Simulation summary

With rev-vdW-DF2, we obtain for a sheet of VOF2 (space group Imm2) (2 layers) a largest atomic spin magnetic moment of 1.026 Bohr magnetons.

With PBEsol+DMFT, we obtain for the (001) surface plane of Rh2WO6 (space group P42/mnm, No. 136) (slab thickness = 4.5 Å) a max. long-lived d moment (PM state) of 0.037 Bohr magnetons and a largest equal-time local magnetic moment of any d shell of 1.040 Bohr magnetons.

Calculations on the point defect Sb_{Se} (site 1 of 3) in TaW3S2Se6 (space group P-6m2, No. 187) (site fraction 1/18) with HSE06+D3(BJ) yield a substitution energy E_sub of 1.82 eV.

Calculations on the point defect Ga_{Si} in WMn2Si (space group P4/mmm, No. 123) (site fraction 1/8) with DFT (LDA) (remark: doubtful: it includes the strain energy of another functional's geometry) yield a substitution energy E_sub of 0.92 eV.

With PET-OMAD-S (machine-learned potential), we obtain for AgSbTe2 (space group Fd-3m, No. 227) a volume of 27.0 Å^3/atom. Experimentally, AgSbTe2 (P4/mmm) has a volume of 27.91 Å³/atom (293 K, diffraction).

Calculations on the neutral point defect V_{Ca} (14-fold site) in Ca2PdAu3In2 (space group P3m1, No. 156) (32-atom supercell, referenced to the pure elements) with r2SCAN+SOC (remark: doubtful: it includes the strain energy of another functional's geometry) yield a defect formation enthalpy ΔHf of 3.15 eV.

With DFT-PBEsol, we obtain for Mn3Fe3Ga2 (space group Pmmm) a density of states within about 0.4 eV of the Fermi energy of 0.896 states/eV per atom, a spin polarization near the Fermi level of 13.82 % and a largest atomic spin magnetic moment of 2.017 Bohr magnetons.

Calculations on the (110) surface plane of ordered TaW0.2Mo0.8 (space group P4/mmm, No. 123) (slab thickness = 4.5 Å) with DFT-r2SCAN yield a mean nearest-neighbor separation of 2.653 angstrom, a separation of the film's two opposite outermost atomic planes of 2.148 angstrom and a minimum nearest-neighbour distance of 2.647 angstrom.